With HSE06, we obtain for PbSe2 (Pnnm) a calculated band gap of 0.94 eV.

With HSE06+D3(BJ), we obtain for InBiSe₂Te (Cm) a calculated band gap of 0.54 eV.

Calculations on Cd₃Zn₄Se₇ (R3m) with DD-r2SCANH yield a calculated band gap of 1.89 eV.

With HSE06, we obtain for ScKSe₂ (R3m) a calculated band gap of 2.52 eV.

With MS-PBEl, we obtain for Hf4ZnC2S (P-6m2) a calculated band gap of 0.00 eV.

Calculations on LiIn₄F₅ (I4/m) with r2SCANh+SOC yield a calculated band gap of 1.37 eV.

With rev-vdW-DF2, we obtain for Na₃H₂At (I4/mmm) (+2% biaxial strain parallel to (001)) a calculated band gap of 3.21 eV.

With HSE06, we obtain for cassiterite (SnO₂) (ε_[110] = +0.8%, uniaxial) a calculated band gap of 2.88 eV. Experimentally, unstrained SnO2 (rutile, P42/mnm) has a band gap of 3.8 eV (powder, UV-vis-NIR diffuse reflectance).

Calculations on wolframite NiWO₄ (-3% biaxial strain parallel to (100)) with HSE06 (remark: not the ground state) yield a calculated band gap of 3.56 eV. As measured, unstrained NiWO4 (monoclinic wolframite, P2/c) has a band gap of 3.0 eV (powder, 300 K, optical absorption).

With DD-PBE0+SOC, we obtain for Sr₆SnO₈ (Fm3̄m) a calculated band gap of 5.14 eV.

Calculations on Ba₄Hf₃O₁₀ (I4/mmm) (at 8 GPa) with HSE06 yield a calculated band gap of 5.28 eV.

With HSE06, we obtain for Sn₆As₅P (Cm) a calculated band gap of 0.55 eV.

With LDA, we obtain for TiTeSe₂S₂ (P1̄) ((100) plane strained biaxially by +3.6%, remaining dimensions unchanged) a calculated band gap of 0.19 eV.

Calculations on SnMo₃Se₈ (R3̄) with HSE06 yield a calculated band gap of 0.00 eV.

With HSE06, we obtain for LuNi₂P₂ (P3̄m1) a calculated band gap of 0.00 eV.

Calculations on Hf₈CuRuRh₂ (I4/mmm) with HSE06 yield a calculated band gap of 0.00 eV.